{"formula": "BiCuCoSn", "sg": "No. 156", "xc": "r²SCAN", "volume [Å3/atom]": 19}
{"formula": "Ga2ScN3", "sg": "P63mc", "xc": "CHGNet 0.3.0+D3(BJ) (machine-learned potential)", "volume [Å3/atom]": 12}
{"formula": "PdPb2", "sg": "No. 140", "xc": "r²SCAN", "volume [Å3/atom]": 24, "lab value": "volume = 22.95 Å³/atom (diffraction)"}
{"formula": "Ga3Al2Sb5", "sg": "R3m", "xc": "MACE-MPA-0 (machine-learned potential)", "volume [Å3/atom]": 30}